* Mg3STe2 (space group I-4m2): PET-MAD-S 1.6+D3(BJ) (machine-learned potential) (remark: without LO-TO splitting) highest zone-center phonon frequency 334 cm⁻¹
* alpha-copper(I) gallium oxide, [0001] axis strained uniaxially by +2.4%: DFT-PBEsol (remark: without LO-TO splitting) highest zone-center phonon frequency 668 cm⁻¹ [observed: unstrained CuGaO2 (rhombohedral delafossite, R-3m): highest zone-centre phonon 729 cm⁻¹ (Raman spectroscopy)]
* L12 HfIr3, (001) biaxial strain, ε = -1.2%: PET-OMAD-S (machine-learned potential) (remark: without LO-TO splitting) highest zone-center phonon frequency 184 cm⁻¹
* rock-salt zirconium(III) nitride, (001) biaxial strain, ε = -0.75%: DFT-PBEsol (remark: without LO-TO splitting) highest zone-center phonon frequency 523 cm⁻¹